Simulation summary

WMoO6 in Pm, monoclinic by r²SCAN+rVV10 => a-axis length 3.833 Å, lattice constant b 3.721 Å, length of lattice vector c 7.076 Å
Ti8Si2C3N3 in P-3m1, trigonal by r²SCAN => a-axis length 3.028 Å, length of lattice vector c 22.57 Å
face-centered cubic gold, indium at a substitutional site, substituted fraction x = 1/27 by r²SCAN => a-axis length 4.134 Å, ⟨d⟩ from the doped site to its 12 NNs 2.926 Å, relative change in volume per atom 0.803 %
ScHfPd6 in P4/mmm, tetragonal, copper at the palladium position (next to 8 Pd and 4 Sc), substituted fraction x = 1/24 by r²SCAN => a-axis length 3.978 Å, length of lattice vector c 7.893 Å, ⟨d⟩ from the doped site to its 12 NNs 2.795 Å, relative change in volume per atom -0.628 %
RaAg2SnS4 in I222, orthorhombic by r²SCAN => a-axis length 6.830 Å, lattice constant b 7.368 Å, length of lattice vector c 8.397 Å
HoCd2 in P6/mmm, hexagonal by PBEsol => a-axis length 4.907 Å, mass density 9.139 g/cc, mean nearest-neighbour (NN) spacing 2.990 Å, shortest interatomic contact 2.833 Å
laurionite-type BaHOI, rubidium at the barium position, substituted fraction x = 1/8 by r²SCAN => a-axis length 7.905 Å, lattice constant b 4.562 Å, length of lattice vector c 11.41 Å, ⟨d⟩ from the doped site to its 3 NNs 2.868 Å, relative change in volume per atom 1.061 %
Zr6C5O in C2/m, monoclinic by r²SCAN => a-axis length 5.750 Å, lattice constant b 9.957 Å, length of lattice vector c 5.748 Å
delta′-niobium mononitride in P6_3/mmc, hexagonal, fluorine at the nitrogen position, substituted fraction x = 1/18 by r²SCAN => a-axis length 2.975 Å, length of lattice vector c 5.629 Å, ⟨d⟩ from the doped site to its 6 NNs 2.320 Å, relative change in volume per atom 1.184 %
VCuAl in P4/nmm, tetragonal by r²SCAN => a-axis length 3.066 Å, length of lattice vector c 8.436 Å
YFeGe2 in R-3m, rhombohedral by r²SCAN (remark: not the ground state) => a-axis length 4.037 Å, length of lattice vector c 15.57 Å
La2IrPd in Fm-3m by r²SCAN => a-axis length 7.236 Å, mass density 10.11 g/cc, mean nearest-neighbour (NN) spacing 3.133 Å, shortest interatomic contact 3.133 Å
Ga8NAs7 in R3, rhombohedral by r²SCAN => a-axis length 9.578 Å, length of lattice vector c 11.83 Å
Ti2Si in I4/mcm, tetragonal, carbon at the silicon position, substituted fraction x = 1/8 by r²SCAN => a-axis length 6.059 Å, length of lattice vector c 4.887 Å, ⟨d⟩ from the doped site to its 10 NNs 2.480 Å, relative change in volume per atom -3.060 %
Mg3Cd5Te8 in Pm, monoclinic by r²SCAN => a-axis length 7.989 Å, lattice constant b 4.618 Å, length of lattice vector c 15.28 Å
Cs2N3Br in P4/mbm by HSE06 => a-axis length 6.421 Å, length of lattice vector c 8.373 Å, mass density 3.730 g/cc, mean nearest-neighbour (NN) spacing 2.317 Å, shortest interatomic contact 1.169 Å
1T-tantalum(IV) sulfide, hafnium at the tantalum position, substituted fraction x = 1/9 by r²SCAN+D3(BJ) => a-axis length 3.389 Å, length of lattice vector c 5.914 Å, ⟨d⟩ from the doped site to its 6 NNs 2.510 Å, relative change in volume per atom 1.409 %
Ba5Ga2Al3Sn in P-6m2, Cd substituting for Ga, 1 in 6 by r²SCAN => a-axis length 6.070 Å, length of lattice vector c 11.11 Å, ⟨d⟩ from the doped site to its 3 NNs 2.784 Å, relative change in volume per atom 1.897 %
delafossite cuprous aluminate in R-3m, rhombohedral, nickel at the aluminum position, substituted fraction x = 1/7 by r²SCAN => a-axis length 2.864 Å, length of lattice vector c 16.90 Å, ⟨d⟩ from the doped site to its 6 NNs 2.011 Å, relative change in volume per atom 1.034 %
HfTaSe2Te2 in Cm, monoclinic by r²SCAN+rVV10 => a-axis length 14.59 Å, lattice constant b 3.706 Å, length of lattice vector c 6.441 Å, conventional unit cell angle β 116.1 degrees
Y2S2Se in Immm, orthorhombic by r²SCAN => a-axis length 4.035 Å, lattice constant b 5.381 Å, length of lattice vector c 12.74 Å
Ca2MgAg4Al3 in P-4m2, tetragonal by PBEsol => a-axis length 4.348 Å, length of lattice vector c 11.04 Å
Co3Ga4 in R-3m by r²SCAN => a-axis length 4.006 Å, length of lattice vector c 19.26 Å, mass density 8.481 g/cc, mean nearest-neighbour (NN) spacing 2.409 Å, shortest interatomic contact 2.384 Å
Pd9Cu2Zn in P4/mmm, tetragonal by r²SCAN => a-axis length 3.851 Å, length of lattice vector c 11.53 Å
L12 Ni3Fe, ruthenium at the nickel position, substituted fraction x = 1/24 by PBEsol => a-axis length 3.500 Å, ⟨d⟩ from the doped site to its 12 NNs 2.503 Å, relative change in volume per atom 0.995 %
Au3Cu2 in C2/m, monoclinic by r²SCAN => a-axis length 8.475 Å, lattice constant b 3.999 Å, length of lattice vector c 5.918 Å, mass density 15.64 g/cc, mean nearest-neighbour (NN) spacing 2.672 Å, conventional unit cell angle β 130.5 degrees
Cd3S2Te in Cm, monoclinic, manganese at the cadmium position (next to 3 S and 1 Te), substituted fraction x = 1/15 by r²SCAN => a-axis length 7.421 Å, lattice constant b 12.94 Å, length of lattice vector c 4.308 Å, ⟨d⟩ from the doped site to its 4 NNs 2.519 Å, relative change in volume per atom -0.935 %
IrSn2 in Fm-3m, Sc substituting for Ir, 1 in 8 by r²SCAN => a-axis length 6.434 Å, ⟨d⟩ from the doped site to its 8 NNs 2.945 Å, relative change in volume per atom 3.139 %
Ti2WCr3 in P4/mmm, tetragonal by r²SCAN => a-axis length 3.041 Å, length of lattice vector c 9.260 Å, mass density 8.448 g/cc, mean nearest-neighbour (NN) spacing 2.635 Å, mean interatomic distance between tungsten and its 8 nearest neighbouring atoms 2.602 Å
RbBe2F5 in C2, monoclinic, cesium at the rubidium position, Cs doping level: 25% by HSE06 => a-axis length 8.235 Å, lattice constant b 4.645 Å, length of lattice vector c 6.443 Å, ⟨d⟩ from the doped site to its 6 NNs 3.088 Å, relative change in volume per atom 2.806 %
Sc5SeS5 in P-1, Hf substituting for Sc (site 2 of 3), 1 in 15 by r²SCAN => a-axis length 5.239 Å, lattice constant b 6.390 Å, length of lattice vector c 7.406 Å, ⟨d⟩ from the doped site to its 6 NNs 2.607 Å, relative change in volume per atom -0.372 %
La2GeI2 in R-3m, rhombohedral by HSE06+D3 => a-axis length 4.477 Å, length of lattice vector c 32.93 Å, mass density 5.265 g/cc, mean nearest-neighbour (NN) spacing 3.165 Å, mean interlayer distance 10.98 Å; vs measured: a = 4.465, c = 32.591 Å (diffraction)